Calculated properties

wurtzite MgTe (No. 186), -4.5% biaxial strain in the (0001) plane by GGA-PBE -> V/N 32.5 Å³ per atom [observed: unstrained MgTe (P63mc): volume = 33.00 Å³/atom (diffraction)]
rhombohedral Al2NP (No. 160), -2.4% biaxial strain in the (0001) plane by GGA-PBEsol -> V/N 14.4 Å³ per atom
ZrH4 (Cmcm) by LDA -> V/N 9.2 Å³ per atom
Fe2Pt3Co3 (P4mm) by PET-OMat-S (machine-learned potential) -> V/N 13.0 Å³ per atom
orthorhombic TaNbP2 (No. 44) by GGA-PBE -> V/N 16.0 Å³ per atom
monoclinic SnSi5C2 (No. 8) by GGA-PBE -> V/N 16.6 Å³ per atom
K2CuAs (Cmcm), -0.75% biaxial strain in the (001) plane by PET-OMAD-S (machine-learned potential) -> V/N 26.8 Å³ per atom
Mg3ZnO4 (P4/mmm) by GGA-PBE -> V/N 9.8 Å³ per atom